Crystal, Symmetry, Case, Theory, Theoretical band gap [eV], experimental value
chalcopyrite ZnSnAs2, I-42d, "(110) surface, 6.2 Å film", HSE06, 0.60, bulk ZnSnAs2 (I-42d): band gap = 0.7 eV
(001) CaAg surface, #63, 4.7 Å film, PBE, 0.00, -
(11-20) MgCd2SeTe2 surface, #156, 4.5 Å film, HSE06@PBE, 2.97, -
ZnSnO3, C2/m, -, HSE06@PBE, 2.33, "ZnSnO3 (R-3): band gap = 3.7 eV (powder, optical absorption)"
(111) face-centered cubic Zr surface, -, 12.9 Å film, PBE, 0.00, "bulk Zr (phase not stated): band gap = 0 eV (a metal, no gap)"
ZnNiTe2, P-3m1, "(10-10) surface, 11.0 Å film", r²SCAN, 0.00, -
GaAlO3, #155, -, HSE06@PBE, 5.85, "GaAlO3 (alloy, R-3c): band gap = 6.45 eV (film, XPS energy-loss onset)"
(010) ScNb2VB4 surface, #38, 5.0 Å film, PBE, 0.00, -